First-principles data

At the TPSS level, trigonal Ti2SiMoC4 [P3m1] shows a density of states N(E) averaged over approximately E_F ± 0.4 eV of 0.389 states/eV per atom.

According to BEEF-vdW, orthorhombic titanium vanadium molybdenum telluride (Ti2VMoTe8) [Pmm2] has a density of states N(E) averaged over approximately E_F ± 0.4 eV of 0.583 states/eV per atom, a spin polarisation near the Fermi level of -9.24 % and a largest on-site spin moment of 0.830 μ_B.

According to r2SCAN meta-GGA, Os2Au5Si [Pbam] (on the lattice of Fe2Au5Si) has a density of states N(E) averaged over approximately E_F ± 0.4 eV of 0.592 states/eV per atom.

At the WC level, Zr3Te [I-4] shows a density of states N(E) averaged over approximately E_F ± 0.4 eV of 0.831 states/eV per atom.

At the GFN1-xTB (tight binding) level, rhombohedral TaSi6C3Ge4 [R3m] shows a density of states N(E) averaged over approximately E_F ± 0.4 eV of 0.367 states/eV per atom.

At the DFT (PBEsol) level, orthorhombic titanium hafnium vanadium oxide (TiHf2VO8) [C222] (-2% biaxial strain parallel to (100)) shows a density of states N(E) averaged over approximately E_F ± 0.4 eV of 0.294 states/eV per atom, a spin polarisation near the Fermi level of 89.46 %, a largest on-site spin moment of 0.794 μ_B, an E_strained − E_unstrained of 6.304 meV per atom and a mean biaxial stress (tension positive) of -4.030 GPa.

According to r2SCAN meta-GGA, trigonal CoAu2Cu3Sn6 intermetallic [P3m1] has a density of states N(E) averaged over approximately E_F ± 0.4 eV of 0.411 states/eV per atom.

According to r2SCAN meta-GGA, Mn5Ga6 [Immm] has a density of states N(E) averaged over approximately E_F ± 0.4 eV of 0.475 states/eV per atom, a spin polarisation near the Fermi level of -25.61 % and a largest on-site spin moment of 3.443 μ_B.

As measured, FeWO4 (P2/c) has an ordered moment of 4.75 μB (for Fe, at 30 K, by neutron diffraction, on a powder). At the optPBE-vdW level, FeWO4 [P-1] (on the lattice of CuWO4) shows a density of states N(E) averaged over approximately E_F ± 0.4 eV of 0.475 states/eV per atom, a spin polarisation near the Fermi level of -99.53 % and a largest on-site spin moment of 3.545 μ_B.

According to optB88-vdW, monoclinic strontium calcium rhodium sulfide (Sr2CaRhS6) [P21/c] has a density of states N(E) averaged over approximately E_F ± 0.4 eV of 0.631 states/eV per atom.

At the r2SCAN meta-GGA level, orthorhombic La4GePTe2 [Cmmm] shows a density of states N(E) averaged over approximately E_F ± 0.4 eV of 0.329 states/eV per atom and a relative energy vs. P2/m ordering of 103.2 meV per atom.

At the r2SCAN+SOC level, Ga2Al4N5P [P3m1] shows a density of states N(E) averaged over approximately E_F ± 0.4 eV of 0.042 states/eV per atom.

According to DFT (PBEsol), orthorhombic Y5ScPt3Pd3 intermetallic [Imm2] has a density of states N(E) averaged over approximately E_F ± 0.4 eV of 0.624 states/eV per atom, a G_VRH of 35.84 GPa, a Young's modulus (Voigt–Reuss–Hill average) of 97.34 GPa, a Poisson's ratio (Voigt–Reuss–Hill average) of 0.358, a longitudinal wave speed c_L in a polycrystal of 4.106 km s⁻¹ and a polycrystalline shear wave velocity of 1.932 km s⁻¹.

According to r2SCAN meta-GGA, orthorhombic beryllium copper lead selenide (BeCu2PbSe4) [Ama2] (sheared by +1.5% between the [010] and [001] axes) has a density of states N(E) averaged over approximately E_F ± 0.4 eV of 0.402 states/eV per atom, an E_strained − E_unstrained of 0.441 meV per atom and a shear stress component of 0.388 GPa.

According to DFT (PBEsol), monoclinic La6Bi3PTe2 [C2/m] has a density of states N(E) averaged over approximately E_F ± 0.4 eV of 0.385 states/eV per atom.

At the DFT (PBEsol) level, monoclinic Ba2FeCu3Ga10 intermetallic [Cm] (external pressure of 2.5 GPa) shows a density of states N(E) averaged over approximately E_F ± 0.4 eV of 0.382 states/eV per atom.